Simulation summary

garnet-type Ca₃Rh₂Ge₃O₁₂ was studied in DFT-r2SCAN, where its ΔH_f equals -2.15 eV/atom. BiCu₃Se₄ in Pmn2₁, no. 31 (T/K = 300) was studied in DFT-r2SCAN, where its size of cubic forces relative to harmonic forces in per cent for classical thermal motion equals 27, its percentage share of four-phonon interactions in the scattering of heat-conducting phonons equals 14 and its coherence contribution to lattice thermal conductivity in percent equals 10. Within DFT-r2SCAN, copper magnesium tin selenide in I4̄, no. 82 (T/K = 300) is found to have a median phonon mean free path for heat conduction of 170 nm, a median phonon group velocity (heat-carrying modes) of 2.2 km/s and a median lifetime of heat-carrying phonons of 62 ps. delta-bismuth triborate (T/K = 600) was studied in DFT-r2SCAN, where its cutoff frequency for 50% of the phonon heat transport in 100 nm grains equals 184 cm-1 and its cutoff frequency for 90% of the phonon heat transport in 100 nm grains equals 663 cm-1. Within r²SCAN+rVV10, Ba₂ZnSnS₅ in Cmc2₁, no. 36 (T/K = 600) is found to have a median speed of heat-carrying phonons along the lowest-κ direction of 1.8 km/s and a median relaxation time τ of the heat carriers in the most thermally resistive direction of 14 ps. Sr(NO3)2 in Fdd2 was studied in DFT-r2SCAN (remark: without LO-TO splitting), where its highest optical phonon frequency at Γ equals 1477 cm-1. LiU₃O₈ in Amm2, no. 38 (T/K = 300) was studied in r²SCAN+U, where its κ_L equals 5.9 W/(m·K), its κ_L (isotopically pure) equals 5.9 W/(m·K), its phonon thermal conductivity for a grain size of 100 nm equals 4.3 W/(m·K), its lattice thermal diffusivity equals 2.5 mm²/s, its C_V/V equals 2.37 MJ/(m³ K) and its heat-capacity-weighted anharmonic phonon linewidth as a percentage of frequency equals 3.1. Ba2Zn2Sb2O in P63/mmc was studied in r²SCAN+rVV10, where its Ba phonon band center equals 93 cm-1, its Zn phonon band center equals 142 cm-1, its Sb phonon band center equals 111 cm-1 and its O phonon band center equals 326 cm-1. Within DFT-r2SCAN, gamma′-vanadium pentoxide in Pnma, no. 62 is found to have a calculated direct gap E_g^dir of 2.25 eV. When V2O5 (Pmmn) is measured, the smallest direct gap is 2.3 eV (powder, diffuse reflectance). Within DFT-r2SCAN, InGa₃N₄ in P3m1, no. 156 is found to have a c_v at 298 K of 0.382 J/g·K. Within r²SCAN+rVV10 and r²SCAN, CdZnTe₂ in P4̄m2, no. 115 is found to have an effective e_33 along the optimum direction of 0.04 C/m², a maximum longitudinal piezoelectric strain coefficient of 0.7 pC/N, a largest shear piezoelectric strain coefficient of 1.6 pC/N, an absolute hydrostatic piezoelectric constant d_h of 0.0 pC/N, a maximum longitudinal piezoelectric voltage coefficient of 8.0 mV m/N and a max. coupling kt² of 0.0 %. Within DFT-r2SCAN, AgCu₂TaS₄ in P4̄2m, no. 111 is found to have an rms displacement of Ag along c at 298 K of 0.100 Å, a root mean square atomic displacement (Ag, ⊥ c, 298 K) of 0.182 Å, an rms displacement of Cu along c at 298 K of 0.146 Å, a root mean square atomic displacement (Cu, ⊥ c, 298 K) of 0.117 Å, an rms displacement of Ta along c at 298 K of 0.091 Å and a root mean square atomic displacement (Ta, ⊥ c, 298 K) of 0.083 Å.